PET-OMat-S (machine-learned potential) predicts that SrCoSi6 in P4/mmm, No. 123 has a volume of 16.7 Å^3/atom. GFN1-xTB (tight binding) predicts that Ag2TeI4 in I4/m (-1.6% biaxial strain in the (100) plane) has a volume of 34.4 Å^3/atom. r²SCAN-L gives L12 TiPd3 in Pm-3m, No. 221 (biaxially strained by -1% in the (001) plane) a volume of 14.9 Å^3/atom. As measured, unstrained TiPd3 (Pm-3m) has a volume of 13.94 Å³/atom (diffraction). DFT-PBEsol predicts that Al4SbAs3 in P21, No. 4 has a volume of 22.2 Å^3/atom. GFN1-xTB (tight binding) gives GaAlP2 in R-3m, No. 166 (biaxially strained by +1% in the (0001) plane) a volume of 23.4 Å^3/atom. HISS+SOC gives MgZn4Se2STe2 in Cm, No. 8 a volume of 24.9 Å^3/atom. LAK gives SnHfO3 in R3m, No. 160 (biaxially strained by -4.5% in the (0001) plane) a volume of 13.9 Å^3/atom. DFT (LDA) gives Y2S3 in C2/c, No. 15 a volume of 24.0 Å^3/atom. In experiments on Y2S3 (P21/m), the volume is 23.57 Å³/atom (293 K, diffraction). rVV10 gives SrScPd2Al in I-4m2, No. 119 a volume of 22.4 Å^3/atom. DFT-r2SCAN gives CuZnHgBTe4 in I-4, No. 82 a volume of 26.3 Å^3/atom. PET-OMat-S (machine-learned potential) predicts that LaCu4In in F-43m, No. 216 has a volume of 17.0 Å^3/atom. DFT (LDA) predicts that B2 ScAg in Pm-3m has a volume of 18.6 Å^3/atom. As measured, it has a volume of 19.86 Å³/atom (diffraction).